Calculated properties

| Crystal | Symmetry | Case | experiment | Theory | Remark | Result |
|---|---|---|---|---|---|---|
| rhombohedral silver sulfide bromide | R3 | - | - | PET-MAD-S 1.6 (machine-learned potential) | - | G<sub>Hill</sub> 8.85 GPa; modulus of elasticity (Hill average) 24.67 GPa; C11 52.49 GPa; C12 34.51 GPa; C13 31.76 GPa; C33 46.58 GPa |
| cubic cobalt | Fd-3m | - | Co (P63/mmc): Young's modulus = 211 GPa (in tension), longitudinal speed of sound = 5.73 km/s (298 K), transverse speed of sound = 3.1 km/s (293 K); Co (α (hexagonal), P63/mmc): Poisson's ratio = 0.32; Co (ε, hexagonal, P63/mmc): shear modulus = 76 GPa | EAM (force field) | - | G<sub>Hill</sub> 74.59 GPa; modulus of elasticity (Hill average) 198.9 GPa; E − E<sub>hcp</sub> 273.5 meV atom⁻¹; ν<sub>VRH</sub> 0.333; longitudinal sound speed in the polycrystalline material 6.095 km/s; speed of sound (shear waves, polycrystal) 3.047 km/s |
| MgTe3 | P-421m | - | - | PET-OMat-S (machine-learned potential) | - | G<sub>Hill</sub> 8.58 GPa; modulus of elasticity (Hill average) 22.10 GPa; C11 53.54 GPa; C12 25.40 GPa; C13 6.29 GPa; C33 14.52 GPa |
| orthorhombic CoAl<sub>2</sub> | Fddd | - | - | PET-OMat-S (machine-learned potential) | - | G<sub>Hill</sub> 43.95 GPa; modulus of elasticity (Hill average) 116.5 GPa; ν<sub>VRH</sub> 0.326; longitudinal sound speed in the polycrystalline material 6.170 km/s; speed of sound (shear waves, polycrystal) 3.136 km/s; θ<sub>D</sub> from elastic constants 434.3 K |
| trigonal Hg<sub>6</sub>S<sub>5</sub>Se | P3m1 | - | - | SevenNet-0 (machine-learned potential) | - | G<sub>Hill</sub> 11.68 GPa; modulus of elasticity (Hill average) 32.31 GPa; C11 63.09 GPa; C12 41.32 GPa; C13 34.40 GPa; C33 70.24 GPa |
| rhombohedral Ti<sub>5</sub>C<sub>2</sub>N<sub>3</sub> | R-3m | - | TiC0.40N0.60 (alloy, Fm-3m): shear modulus = 199 GPa (296 K, surface Brillouin scattering); TiC0.40N0.60 (rocksalt (B1), Fm-3m): Young's modulus = 473 GPa (ceramic, 296 K, surface Brillouin scattering) | GFN1-xTB (tight binding) | - | G<sub>Hill</sub> 115.2 GPa; modulus of elasticity (Hill average) 299.1 GPa; C11 405.7 GPa; C12 168.6 GPa; C13 165.4 GPa; C33 409.5 GPa |
| chalcopyrite magnesium silicon nitride | - | - | MgSiN2 (Pna21): shear modulus = 113 GPa (powder), Young's modulus = 281 GPa (powder) | PBEsol | - | G<sub>Hill</sub> 96.58 GPa; modulus of elasticity (Hill average) 245.8 GPa; C11 312.2 GPa; C12 97.94 GPa; C13 156.9 GPa |
| NiMo | P-6m2 | - | - | SevenNet-0 (machine-learned potential) | doubtful: the cell is unstable against strain in DFT | G<sub>Hill</sub> 18.92 GPa; modulus of elasticity (Hill average) 55.26 GPa; C11 249.8 GPa; C12 247.0 GPa; C13 185.3 GPa; C33 374.4 GPa |
| InBAsSb | R3m | - | - | PBE | doubtful | G<sub>Hill</sub> 34.78 GPa; modulus of elasticity (Hill average) 87.82 GPa; C11 102.2 GPa; C12 41.02 GPa; C13 30.31 GPa; C33 151.3 GPa |
| monoclinic In<sub>2</sub>AlGaO<sub>6</sub> | Cm | - | - | MACE-MPA-0 (machine-learned potential) | - | G<sub>Hill</sub> 58.90 GPa; modulus of elasticity (Hill average) 153.8 GPa; ν<sub>VRH</sub> 0.305; longitudinal sound speed in the polycrystalline material 6.127 km/s; speed of sound (shear waves, polycrystal) 3.243 km/s; θ<sub>D</sub> from elastic constants 464.8 K |
| monoclinic CuScSi<sub>2</sub>O<sub>6</sub> | C2/c | - | - | MACE-MPA-0 (machine-learned potential) | - | G<sub>Hill</sub> 22.81 GPa; modulus of elasticity (Hill average) 57.37 GPa |
| monoclinic HfTiSe<sub>4</sub> | Pc | - | - | SevenNet-0 (machine-learned potential) | - | G<sub>Hill</sub> 22.24 GPa; modulus of elasticity (Hill average) 59.79 GPa; ν<sub>VRH</sub> 0.344; longitudinal sound speed in the polycrystalline material 3.799 km/s; speed of sound (shear waves, polycrystal) 1.853 km/s; θ<sub>D</sub> from elastic constants 217.4 K |
| rhombohedral InAl<sub>3</sub>O<sub>6</sub> | R32 | R3 order with 38% unlike pairs | - | MACE-MPA-0 (machine-learned potential) | - | G<sub>Hill</sub> 107.7 GPa; modulus of elasticity (Hill average) 275.5 GPa; maximum phonon frequency at Γ (simulation cell) 735.5 1/cm; relative energy vs. the R3 ordering with 50% heteroatomic pairs 2.688 meV atom⁻¹ |
| indium(III) phosphide | - | - | shear modulus = 34.3 GPa (isotropic average of measured elastic constants), Young's modulus = 86 GPa, C11 = 102.2 GPa (single crystal, 298 K), C12 = 57.6 GPa (single crystal, 298 K), C44 = 45.6 GPa (298 K) | AM05 | - | G<sub>Hill</sub> 32.89 GPa; modulus of elasticity (Hill average) 84.38 GPa; C11 93.51 GPa; C12 50.30 GPa; C44 43.60 GPa |
| trigonal BaNa<sub>2</sub>S<sub>2</sub> | P-3m1 | - | - | PET-OMAD-S+D3(BJ) (machine-learned potential) | - | G<sub>Hill</sub> 21.21 GPa; modulus of elasticity (Hill average) 54.04 GPa; C11 67.14 GPa; C12 25.12 GPa; C13 28.56 GPa; C33 59.83 GPa |
| cubic yttrium hexaboride | Pm-3m | - | Young's modulus = 383 GPa | SevenNet-l3i5 (machine-learned potential) | - | G<sub>Hill</sub> 48.32 GPa; modulus of elasticity (Hill average) 132.7 GPa; C11 369.2 GPa; C12 77.34 GPa; C44 17.87 GPa; ν<sub>VRH</sub> 0.373 |
| tetragonal barium aluminum tantalate | P4/mmm | - | - | MACE-MPA-0 (machine-learned potential) | - | G<sub>Hill</sub> 96.42 GPa; modulus of elasticity (Hill average) 237.7 GPa; C11 284.6 GPa; C12 96.76 GPa; C13 100.2 GPa; C33 191.3 GPa |
| trigonal InGaP<sub>2</sub> | P3m1 | - | - | PET-OMat-S (machine-learned potential) | - | G<sub>Hill</sub> 37.24 GPa; modulus of elasticity (Hill average) 93.87 GPa; C11 116.3 GPa; C12 45.33 GPa; C13 29.60 GPa; C33 146.9 GPa |
| trigonal HfTiNbN<sub>3</sub> | P-3m1 | P-3m1 order with 33% unlike pairs | - | PET-OMat-S (machine-learned potential) | - | G<sub>Hill</sub> 131.8 GPa; modulus of elasticity (Hill average) 339.9 GPa; maximum phonon frequency at Γ (simulation cell) 543.9 1/cm; configurational energy (P3m1 ordering taken as zero) -0.105 meV atom⁻¹; ν<sub>VRH</sub> 0.289; longitudinal sound speed in the polycrystalline material 6.929 km/s |
| wurtzite SiGe | - | - | - | PBE | - | G<sub>Hill</sub> 55.75 GPa; modulus of elasticity (Hill average) 133.7 GPa; energy relative to the R-3m phase 16.95 meV atom⁻¹ |
| Ca3AsBr3 | Pm-3m | on the lattice of Ca3AsCl3 | - | LDA | - | G<sub>Hill</sub> 32.55 GPa; modulus of elasticity (Hill average) 82.68 GPa; C11 147.1 GPa; C12 16.34 GPa; C44 19.57 GPa |
| orthorhombic BaPbRu<sub>2</sub>O<sub>6</sub> | Imm2 | - | - | SevenNet-0 (machine-learned potential) | - | G<sub>Hill</sub> 36.14 GPa; modulus of elasticity (Hill average) 99.40 GPa |
| Mo3TaCo12 | R-3m | - | - | SevenNet-0 (machine-learned potential) | - | G<sub>Hill</sub> 67.83 GPa; modulus of elasticity (Hill average) 186.8 GPa; C11 359.3 GPa; C12 206.7 GPa; C13 192.4 GPa; C33 367.8 GPa |
| rhombohedral Ru<sub>4</sub>GeSn<sub>3</sub> | R3 | - | - | PET-MAD-S 1.6 (machine-learned potential) | - | G<sub>Hill</sub> 62.36 GPa; modulus of elasticity (Hill average) 162.9 GPa; C11 227.5 GPa; C12 97.68 GPa; C13 90.11 GPa; C33 249.0 GPa |
| trigonal TiSnS<sub>3</sub>Se | P3m1 | - | - | MACE-MPA-0+D3(BJ) (machine-learned potential) | - | G<sub>Hill</sub> 21.45 GPa; modulus of elasticity (Hill average) 53.16 GPa; C11 121.9 GPa; C12 35.29 GPa; C13 7.41 GPa; C33 32.58 GPa |
| TaGe | P63/mmc | - | - | MACE-MPA-0 (machine-learned potential) | - | G<sub>Hill</sub> 15.92 GPa; modulus of elasticity (Hill average) 45.66 GPa |
| monoclinic Ag<sub>4</sub>Cu<sub>5</sub>Sn<sub>2</sub>Sb | Cm | - | - | PET-MAD-S 1.6 (machine-learned potential) | doubtful: it relaxed to a cell whose proportions differ from the given one's by over 8% | G<sub>Hill</sub> 16.45 GPa; modulus of elasticity (Hill average) 46.75 GPa; ν<sub>VRH</sub> 0.421; longitudinal sound speed in the polycrystalline material 3.589 km/s; speed of sound (shear waves, polycrystal) 1.327 km/s; θ<sub>D</sub> from elastic constants 176.5 K |
| orthorhombic Fe<sub>3</sub>Co<sub>2</sub>Ni | Cmmm | - | - | MACE-MPA-0 (machine-learned potential) | - | G<sub>Hill</sub> 80.02 GPa; modulus of elasticity (Hill average) 210.9 GPa; ν<sub>VRH</sub> 0.318; longitudinal sound speed in the polycrystalline material 6.063 km/s; speed of sound (shear waves, polycrystal) 3.133 km/s; θ<sub>D</sub> from elastic constants 460.2 K |
| orthorhombic CdHgS<sub>2</sub> | Pmn2<sub>1</sub> | on the lattice of CdHgSe2 | - | PBE | - | G<sub>Hill</sub> 15.63 GPa; modulus of elasticity (Hill average) 38.80 GPa; ν<sub>VRH</sub> 0.241; longitudinal sound speed in the polycrystalline material 2.975 km/s; speed of sound (shear waves, polycrystal) 1.738 km/s; θ<sub>D</sub> from elastic constants 184.2 K |
| orthorhombic Bi<sub>2</sub>Se<sub>2</sub>ICl | Pmn2<sub>1</sub> | - | - | MACE-MPA-0+D3(BJ) (machine-learned potential) | doubtful: it relaxed to a cell whose proportions differ from the given one's by over 8% | G<sub>Hill</sub> 4.46 GPa; modulus of elasticity (Hill average) 12.52 GPa; ν<sub>VRH</sub> 0.404 |
| CsCl-type SiRu | - | on the lattice of AlRu | - | PBEsol | - | G<sub>Hill</sub> 82.55 GPa; modulus of elasticity (Hill average) 217.4 GPa; C11 414.6 GPa; C12 89.18 GPa; C44 50.48 GPa |
| zinc-blende CdTe | F-43m | - | shear modulus = 13.9 GPa (polycrystal), Young's modulus = 36.5 GPa (polycrystal, 298 K, hot-pressed), C11 = 53.51 GPa (zincblende, 298 K), C12 = 37.4 GPa (293 K), C44 = 20.18 GPa (293 K) | r2SCAN | - | G<sub>Hill</sub> 14.06 GPa; modulus of elasticity (Hill average) 37.79 GPa; C11 51.56 GPa; C12 34.53 GPa; C44 19.69 GPa |